First-principles data

Crystal & Symmetry & Case & Theory & Remark & Result & experiment \\
\hline
orthorhombic Mg$_{2}$O$_{3}$Zn & Pmmm, #47 & pressure: 6 GPa & vdW-DF-C09 & - & volume 9.3 Å³/atom & - \\
tetragonal Rh$_{2}$TiW & P4/mmm, #123 & - & PET-OMat-S (machine-learned potential) & - & volume 14.9 Å³/atom & - \\
orthorhombic CoPdPr & Cmcm, #63 & - & PBE & - & formation energy -0.29 eV/atom & - \\
orthorhombic EuHg$_{2}$P$_{4}$ & Fddd, #70 & - & PBE+U & - & lattice constant a 6.454 Å; lattice constant b 9.233 Å; lattice constant c 22.28 Å & - \\
TiSiO4 & P2 & +3% biaxial strain in the (100) plane, other dimensions held & MACE-MPA-0 (machine-learned potential) & - & energy relative to the unstrained cell 4.748 meV/atom; mean in-plane stress, positive in tension 1.646 GPa & - \\
cubic Ag$_{3}$NbS$_{4}$ & P$\bar{4}$3m, #215 & - & PBE & without LO-TO splitting & highest zone-center phonon 378 cm-1 & - \\
PtSeS & P3m1 & +3% biaxial strain in the (0001) plane & r2SCAN+D3(BJ) & - & volume 19.7 Å³/atom & - \\
hexagonal CoCuTi$_{6}$ & P$\bar{6}$m2, #187 & - & PBE & - & density of states within about 0.2 eV of the Fermi level 1.388 states/eV per atom; spin polarisation near the Fermi level 1.44 %; largest spin moment on one atom 0.056 μB & - \\
tetragonal GaMgO$_{4}$Y & I4mm, #107 & - & PBE & doubtful & lattice constant c 11.72 Å & - \\
trigonal MoNNb & P3m1, #156 & - & PBE & - & formation energy -0.47 eV/atom & - \\
rhombohedral Hg$_{4}$Se$_{5}$Zn & R3m, #160 & -1% biaxial strain parallel to (0001) & PBEsol & - & energy relative to the unstrained cell 1.533 meV/atom; mean in-plane stress, positive in tension -0.846 GPa & - \\
tetragonal HfO$_{6}$SrTi$_{2}$ & P4/mmm, #123 & - & SevenNet-0 (machine-learned potential) & - & formation energy -2.77 eV/atom & - \\
ZrNbNi2 & Pm & -1.2% uniaxial strain along [010] & r²SCAN & - & volume 15.4 Å³/atom & - \\
HfPbGe2 & P-4m2 & - & PW91 & - & theoretical band gap 0.00 eV & - \\
monoclinic Co$_{3}$RuSi$_{8}$ & C2/m, #12 & pressure: 4.5 GPa & PBEsol & - & lattice constant a 12.51 Å; lattice constant b 3.748 Å; lattice constant c 6.599 Å; density 5.449 g/cm³; mean distance to the nearest neighbour 2.287 Å; shortest distance from Co to its first shell of neighbours 2.263 Å & - \\
orthorhombic Ge$_{2}$Mo & Pnma, #62 & - & PBEsol & - & lattice constant a 6.323 Å; lattice constant b 3.435 Å; lattice constant c 8.550 Å; density 8.630 g/cm³; mean distance to the nearest neighbour 2.577 Å; shortest distance from Mo to its first shell of neighbours 2.562 Å & a = 6.343, b = 3.451, c = 8.582 Å (diffraction, on the paper's own axes); Ge2Mo (β, MoSi2 type, I4/mmm): density = 8.91 g/cm³ (calculated from X-ray cell) \\
orthorhombic MoO$_{9}$W$_{2}$ & Cmmm, #65 & - & PBE & - & volume 15.3 Å³/atom & - \\
2H-Se$_{2}$W & - & -2% biaxial strain parallel to (0001) & PBE+D3(BJ) & without LO-TO splitting & highest zone-center phonon 312 cm-1 & unstrained Se2W (P63/mmc): highest zone-centre phonon = 310 cm⁻¹ (resonant Raman scattering) \\
tetragonal MnPt & P4/mmm, #123 & ε$_{biax}$ = +3% in the (001) plane, all other strains zero & PET-OMat-S (machine-learned potential) & doubtful: it relaxed to a cell whose proportions differ from the given one's by over 8% & highest zone-centre vibration of the computed cell 205.9 cm⁻¹; energy relative to the unstrained cell 21.78 meV/atom; mean in-plane stress, positive in tension 7.226 GPa & - \\
SeTeZr & - & two-dimensional (2D) nanosheet, lattice fixed to that of MoSeTe & PBE & without LO-TO splitting & highest zone-center phonon 286 cm-1 & - \\
rhombohedral AsBiK$_{4}$Zn & R3m, #160 & +1% biaxial strain parallel to (10$\bar{1}$0) & PET-OMAD-S (machine-learned potential) & - & energy relative to the unstrained cell 0.645 meV/atom; mean in-plane stress, positive in tension 0.264 GPa & - \\
Au5Hg & P3m1 & - & PBE & - & density 17.50 g/cm³; mean distance to the nearest neighbour 2.923 Å; lattice constant a 3.016 Å; lattice constant c 28.55 Å; mean distance from the Au site to its 12 nearest neighbours 2.973 Å & - \\
Ge15Si & Pm & -1.5% uniaxial strain along [010] & PBEsol & - & lattice constant a 6.951 Å; lattice constant b 3.950 Å; lattice constant c 13.14 Å; density 5.143 g/cm³; mean distance to the nearest neighbour 2.438 Å; shortest distance from Si to its first shell of neighbours 2.415 Å & - \\
monoclinic S$_{3}$Zr & P2$_{1}$/m, #11 & - & MACE-MPA-0+D3(BJ) (machine-learned potential) & - & volume 20.7 Å³/atom & - \\
Sr2HfZrO6 & Fm-3m & at 10 GPa & r2SCANh & - & theoretical band gap 5.07 eV & - \\
monoclinic Ge$_{2}$N$_{4}$Sn & Pm, #6 & -0.75% strain applied along the [100] axis & PBE & - & longest distance from Sn to its first shell of neighbours 2.055 Å; mean transverse strain 0.195 % & - \\
monoclinic Al$_{2}$GaInN$_{8}$Sc$_{4}$ & P2/m, #10 & +2% strain applied along the [010] axis & PBEsol & - & hole mass (harmonic mean over directions) 0.283 m_e; energy relative to the unstrained cell 4.828 meV/atom; uniaxial stress, positive in tension 7.269 GPa & - \\
monoclinic SeTeW & Cm, #8 & +1.6% biaxial strain parallel to (001) & optB88-vdW & - & hole mass (harmonic mean over directions) 1.138 m_e & - \\
orthorhombic tridymite (SiO2) & C2221 & -1% biaxial strain in the (001) plane & MACE-MPA-0 (machine-learned potential) & - & energy relative to the unstrained cell 0.578 meV/atom; mean in-plane stress, positive in tension -0.632 GPa & - \\
trigonal Si$_{7}$Sn$_{5}$ & P3m1, #156 & lattice fixed to that of Ge$_{5}$Si$_{7}$ & PBEsol & - & mean distance to the nearest neighbour 2.334 Å; mean distance from the Sn site to its 4 nearest neighbours 2.444 Å & - \\
orthorhombic Cl$_{4}$Cs$_{3}$Rb & Cmmm, #65 & +2% biaxial strain parallel to (001) & HSE06@PBE & - & theoretical smallest direct gap 6.024 eV & - \\
BaVGe2O7 & Cmcm & - & PBE+U & - & formation energy -2.48 eV/atom & - \\